First-principles data

The point defect V_Si[0] (site 4 of 5) in trigonal GeSi5 (P3m1) (Ge-rich limit, 24-atom supercell) was studied in WC (remark: doubtful: it includes the strain energy of another functional's geometry), where its formation energy E_f equals 3.2 eV.
Within LDA, a 2D form of monoclinic MoW2S4Se2 (Cm) (2-layer) (remark: doubtful) is found to have a valence band maximum below the vacuum level of 5.8 eV.
Within LDA, a (11-20)-oriented trigonal Al2InSb3 surface (P3m1) (8.8 Å thick layer) is found to have a surface energy of 0.6 J/m2.
Within PBEsol, rhombohedral Ga4In3P2As5 (R3m) is found to have an E_f of -0.2 eV atom⁻¹.
a (100)-oriented monoclinic Zn6SeTe5 surface (C2) (6.4 Å thick layer) was studied in Stillinger-Weber (force field), where its surface energy equals 0.7 J/m2.
orthorhombic CuAuPtCo (Pmm2) was studied in PBEsol, where its magnetic moment per atom equals 0.6 μB/atom.
The point defect Al_Si (site 3 of 4) in monoclinic PdPt3Si4 (Pm) (1/16 substitution) was studied in PBEsol, where its ΔE_sub equals -0.8 eV.
Within PET-MAD-S 1.6 (machine-learned potential), the point defect V_Si[0] in epsilon-FeSi-type NiSi (Si-rich limit, 32-atom supercell) is found to have a formation energy E_f of -0.9 eV.
Within LDA, the point defect Si_In in ZB InP (1/16 substitution) (remark: doubtful) is found to have a ΔE_sub of 1.1 eV.
Within HSE06, the point defect Sb_Al[0] (site 2 of 4) in monoclinic Al6As3SbP2 (Cm) (calculated in a cell of 36 atoms) is found to have a theoretical max. energy gap near E_F of 0.596 eV and a theoretical energy gap between occupied and unoccupied states of 0.571 eV.
Within PBE+D3(BJ), Bi substituting for Nb in NbWS3Se (P3m1) (1 in 4) is found to have an a of 3.301 Å, a cell length c of 12.31 Å, a mean distance between the dopant and its 6 nearest neighbours of 2.725 Å and a ΔV_atom/V_atom of 3.836 %.
Within r2SCAN, the point defect Ru_B[0] (6-fold site) in hexagonal Ru2B3 (P63/mmc) (calculated in a cell of 40 atoms) is found to have a density of states N(E) averaged over approximately E_F ± 0.4 eV of 0.356 states/eV per atom.
Within PBEsol, orthorhombic Co3Pt (Cmmm) is found to have a theoretical bandgap of 0.0 eV.
Within r2SCAN, orthorhombic LaSO (Cmce) is found to have an a of 13.27 Å, a lattice parameter b of 5.951 Å, a cell length c of 5.945 Å, a crystal density of 5.291 g/cm3, a mean nearest-neighbour distance of 2.293 Å and a shortest interatomic distance d_min of 2.100 Å. Experiment gives it a = 13.215, b = 5.943, c = 5.938 Å (diffraction, on the paper's own axes).
Within LDA, Cd2Zn2Te3Se (R3m) (remark: doubtful: the cell and its end members may not have kept one structure) is found to have an energy of mixing ΔE_mix (reference states: CdZnTe2 and CdZnSe2, both in space group R3m) of 33.41 meV/atom.
monoclinic ordered BiSbSe1.5Te1.5 (Cm) was studied in PBE+D3(BJ), where its theoretical bandgap equals 0.2 eV.
tetragonal ordered ZnSe0.375S0.125Te0.5 (I-4m2) was studied in PET-OMAD-S (machine-learned potential), where its average volume per atom equals 25 Å^3/atom.
The point defect Se_Sb[0] in rhombohedral SbInSe2Te (R3m) (pure-element reservoirs, 35-atom supercell) was studied in PBE+D3(BJ) (remark: doubtful), where its formation energy E_f equals 1.4 eV.
a (0001)-oriented trigonal Mg2CaSb2 surface (P-3m1) (7.5 Å thick layer) was studied in PBEsol, where its mean nearest-neighbour distance equals 2.856 Å, its distance between the top and bottom atomic planes of the slab equals 5.008 Å and its shortest interatomic distance d_min equals 2.750 Å.
a (101)-oriented tetragonal Zr2Si surface (I4/mcm) (10.3 Å thick layer) was studied in PET-MAD-S 1.6 (machine-learned potential), where its surface energy equals 2.0 J/m2.
Within r2SCAN, A15 Nb3Si (remark: doubtful: the average over energy may be far from the value at the Fermi level itself, and can even change the other way) is found to have a density of states N(E) averaged over approximately E_F ± 0.4 eV of 0.995 states/eV per atom.
monoclinic ordered Sc0.5Al0.5BN2 (Pm) was studied in PBEsol (remark: doubtful: the cell and its end members may not have kept one structure), where its energy of mixing ΔE_mix (reference states: AlBN2 and ScBN2, both in space group Pmn21) equals 144.3 meV/atom.
Within LDA, a (100)-cut slab of MnP (thickness ~8 Å, As replacing the outermost P atoms) (remark: doubtful) is found to have a magnetic moment per atom of 0.1 μB/atom.
Within HSE06@PBE, a (110)-oriented rock salt MgS surface (9.2 Å thick layer) is found to have a theoretical bandgap of 2.5 eV.
Within PBEsol, the point defect Mg_Mn[0] in MnMgO3 ilmenite (pure-element reservoirs, 40-atom supercell) is found to have a formation energy E_f of 1.3 eV.
The (10-10) surface of Zr3Te2S (R32) (7.4 Å film) was studied in r2SCAN+SOC (remark: doubtful: it includes the strain energy of another functional's geometry), where its surface energy equals 1.1 J/m2.
Within r2SCAN, the point defect V_Si[0] in rhombohedral TaZrSi2 (R-3m) (calculated in a cell of 28 atoms) is found to have an average outward displacement of the defect's nearest neighbors of 0.059 Å and a max. displacement of host atoms of 0.086 Å.
a (11-20)-oriented rhombohedral Ag6Au surface (R-3) (11.4 Å thick layer) was studied in PBEsol, where its mean nearest-neighbour distance equals 2.796 Å, its distance between the top and bottom atomic planes of the slab equals 10.50 Å and its shortest interatomic distance d_min equals 2.724 Å.
A 2D form of Al3BN4 was studied in PBE+D3, where its valence band maximum below the vacuum level equals 5.3 eV.
Within WC, the point defect Sc_Ta[0] in orthorhombic TaScO4 (Cmmm) (calculated in a cell of 24 atoms) (remark: doubtful: the moment doesn't fit the electron count, so bands are partly filled on this k-mesh) is found to have a theoretical max. energy gap near E_F of 3.224 eV and a theoretical energy gap between occupied and unoccupied states of 0.000 eV.
The point defect Sb_Te in trigonal ordered GaTe0.25Se0.75 (P3m1) (1/4 substitution) was studied in PBE+D3 (remark: doubtful), where its net spin magnetisation per cell equals 0.333 Bohr magnetons and its maximum atom-resolved spin moment equals 0.130 Bohr magnetons.
Within vdW-DF-cx, monoclinic PtSn2S2Se4 (Cm) (remark: doubtful: the gap is so narrow that the bands may be inverted) is found to have an effective mass of electrons of 0.34 m0.